Computed values

Compound, Symmetry, System, Theory, Calculated band gap [eV], measured
Cd3MgO4, P-43m, -, HISS, 2.63, -
MnAlGe (manganese aluminum germanide), I4mm, -, HISS, 2.30, "MnAlGe (P4/nmm): band gap = 0 eV (metallic, no gap)"
Hg4ZnSTe4, Imm2, -, r2SCAN, 0.00, -
LaGaSe2, P21, +2% biaxial strain in the (001) plane, HSE06, 1.11, -
RbK2LaCl6, R3, +3% uniaxial strain along [0001], r2SCANh, 6.69, -
AlGa2InSbP3, Pm, -, r2SCAN0, 1.90, -
NiSiO3, R-3, -, r2SCAN, 2.58, -
TlCaSbBr2Cl4, C2, -3% uniaxial strain along [001], DD-r2SCANH, 4.67, -
Rh4V3Ta, I4/mmm, -, HSE06, 0.00, -
Ga2ScZr6N3, C2/m, -, HISS, 0.00, -
Mo2S3Se, P3m1, -, optB86b-vdW, 0.80, "Mo2S3Se (alloy, P63/mmc): optical gap = 1.79 eV (1 layer, photoluminescence)"
MgAs2O6, P-31m, -, PBEsol, 2.85, -
Rh2InSi, P4/mmm, -, rSCAN, 0.00, -
SnIn2ZnAs4, I-42m, -, HSE06, 0.50, -
zinc blende aluminium nitride, -, +1.12% shear strain between [110] and [001], AM05, 3.14, "unstrained AlN (zincblende, F-43m): band gap = 5.34 eV"
BaCa3Se4, Cmmm, -, HSE06, 2.87, -
AlNiPdZr, F-43m, -, HSEsol, 0.00, -
Co3Ru3MoTa, P4mm, -, HSE06, 0.00, -
Y2Ba2O5, C2/m, "-4.5% uniaxial strain along [100], other dimensions held", HSE06, 4.22, -
Rb4SnPbAs4, I222, -, HSE06, 1.24, -
HgMgNa2F6, R3, +0.5% uniaxial strain along [1-100], evGW0@r2SCAN, 7.09, -
Rh2Fe3, I4/mmm, -, PBEsol+DMFT, 0.00, -
ZnGaAlO4, I-4, -, HISS, 5.65, -
Cs2ZrI6 (cesium hexaiodozirconate), Fm-3m, -, HSE06, 2.78, -
BaMgIn3, I-4m2, +1% biaxial strain in the (001) plane, HSE06, 0.00, -
Ga3AlP4, R3m, -1.6% uniaxial strain along [0001], HSE06, 2.11, -
orthorhombic tritantalum pentanitride, -, "+2.25% biaxial strain in the (010) plane, other dimensions held", HSE06, 2.07, -
Ti4LiCu, Cmmm, on the lattice of Zr4LiCu, HSE06, 0.00, -
FeSeS, Pmn21, -, RS-DDH, 1.20, -
Cs3FrBr4, Cmmm, -, DD-RSH-CAM, 7.46, -
TiHf2Se6, C2/m, -, rVV10, 0.00, -
SnHfSSe3, P3m1, at 4 GPa, CAM-B3LYP, 3.37, -